First-principles data

With GGA-PBEsol, we obtain for Sc<sub>2</sub>RuNi (P4/mmm) (remark: without LO-TO splitting) a highest zone-center phonon frequency of 323 cm-1.

Calculations on UGa<sub>2</sub> (P6/mmm) with GGA-PBEsol (remark: doubtful: the cell's symmetry or starting geometry may have kept it from a lower structure; without LO-TO splitting) yield a highest zone-center phonon frequency of 181 cm-1.

Calculations on TiPo (P6<sub>3</sub>/mmc) with HSE (remark: without LO-TO splitting) yield a highest zone-center phonon frequency of 243 cm-1.

Calculations on magnesium orthogermanate (I-42d) with r²SCAN (remark: without LO-TO splitting) yield a highest zone-center phonon frequency of 799 cm-1. Measurements on Mg2GeO4 (Fd-3m) find a highest zone-centre phonon of 777 cm⁻¹ (powder, Raman).

Calculations on 4H-GeC (P63mc) (-4.5% uniaxial strain along [0001], other dimensions held) with GGA-PBEsol (remark: without LO-TO splitting) yield a highest zone-center phonon frequency of 838 cm-1.

With GFN1-xTB (tight binding), we obtain for Si2GeSn (Pmm2) (+1.5% biaxial strain in the (001) plane) (remark: without LO-TO splitting) a highest zone-center phonon frequency of 446 cm-1.

With MACE-MPA-0 (machine-learned potential), we obtain for Y3CoZn2 (P4/mmm) (remark: without LO-TO splitting) a highest zone-center phonon frequency of 157 cm-1.

With GGA-PBEsol, we obtain for TaW<sub>2</sub>Ag (Fm-3m) (remark: without LO-TO splitting) a highest zone-center phonon frequency of 179 cm-1.